Calculated properties

At the r2SCAN+U level, Pu2O2Cl5 in Cmmm shows a Pu 6d projected DOS at the Fermi level (states/eV per Pu atom) of 0.005, a Pu 5f projected DOS at the Fermi level (states/eV per Pu atom) of 0.12, an O 2p projected DOS at the Fermi level (states/eV per O atom) of 0.050 and a Cl 3p projected DOS at the Fermi level (states/eV per Cl atom) of 0.011.

According to r2SCAN meta-GGA, NiPd3As8 in R-3 has an Im ε_inter at ħω = 0.5 eV of 17, an Im ε_inter at ħω = 0.75 eV of 33, an Im ε_inter at ħω = 1 eV of 28, an Im ε_inter at ħω = 1.25 eV of 32, an Im ε_inter at ħω = 1.5 eV of 32 and an Im ε_inter at ħω = 2 eV of 33.

According to r2SCAN meta-GGA, Cs2PbHgF6 in Fm-3m has a VB1–VB2 splitting of 1.41 eV.

Experimentally, RbCuCl3 (Pbcn) has a volume of 25.63 Å³/atom (diffraction). At the r2SCAN+rVV10 level, RbCuCl3 in Pbcn shows an atomic volume of 24.7 Å³/atom.

According to r2SCAN meta-GGA, LaMnGe3 in I4mm has a nearest-neighbour bond length d(Mn–Ge) of 2.40 Å and a nearest-neighbour bond length d(La–Ge) of 3.25 Å.

At the r2SCAN meta-GGA level, TiFePt14 in P4/mmm shows a ΔEf of -0.33 eV per atom.

In experiments on Gd2Ge2O7 (phase not stated), the refractive index is 1.922. At the r2SCAN shifted to the HSE06 gap level, Gd2Ge2O7 in Fd-3m shows a n∞ of 2.01, an electronic contribution to the dielectric constant of 4.03, a real refractive index (589 nm) of 2.04, a νd of 45, a direct absorption onset at α = 1 μm⁻¹ of 5.14 eV and a calculated energy difference ΔE (absorption onset minus band gap) of 0.43 eV.

At the r2SCAN shifted to the HSE06 gap level, InAm2SbO7 in Imma shows a n∞ of 2.11, an electronic contribution to the dielectric constant of 4.46, a real refractive index (589 nm) of 2.28, a birefringence in the long-wavelength limit of 0.031, a Δn(589 nm) of 0.070 and a direct absorption onset at α = 1 μm⁻¹ of 2.28 eV.

According to r2SCAN meta-GGA, FeCo3Al4 in P4/mmm has a DOS at EF of 0.22 per eV per atom.

According to r2SCAN meta-GGA, Fe5Rh in P4/mmm has an Im ε_inter at ħω = 3 eV of 18 and an Im ε_inter at ħω = 5 eV of 6.6.

According to HSE06 hybrid DFT, CsUTe2 in P6_3/mmc has a calculated electronic band gap of 1.17 eV.

At the r2SCAN+rVV10 level, CsKSiTeSe2 in P-1 shows a nearest-neighbour bond length d(Si–Se) of 2.22 Å, a nearest-neighbour bond length d(Si–Te) of 2.58 Å, a nearest-neighbour bond length d(K–Se) of 3.25 Å and a nearest-neighbour bond length d(Cs–Se) of 3.57 Å.

According to r2SCAN+rVV10 shifted to the HSE06 gap, K2PtTeSe in Imm2 has a calculated energy difference ΔE (absorption onset minus band gap) of 0.78 eV, a direct absorption onset at α = 10 μm⁻¹ of 2.68 eV, a direct contribution to the absorption coefficient at 589 nm of 0.00 per μm and an ideal solar conversion efficiency of a 0.5 micron thick PV cell without phonon-assisted absorption of 8.3 %.

At the r2SCAN+U+rVV10 level, CsTiBr3 in C2/m shows an elastic stiffness C46 of 0.0 GPa.

According to r2SCAN+rVV10, K3CuP2S7 in P2_1/c has a mean net atomic charge of K from Bader analysis of 0.84 e, a mean net atomic charge of Cu from Bader analysis of 0.49 e, a mean net atomic charge of P from Bader analysis of 1.55 e and a mean net atomic charge of S from Bader analysis of -0.87 e.

According to r2SCAN meta-GGA, CeNi4Al in Cmmm has an absorption cross section per particle volume (C_abs/V) for a small sphere immersed in water, 400 to 700 nm of 16 μm²/μm³ and an absorption cross section per particle volume (C_abs/V) for a small sphere immersed in water, 700 to 1350 nm of 3.6 μm²/μm³.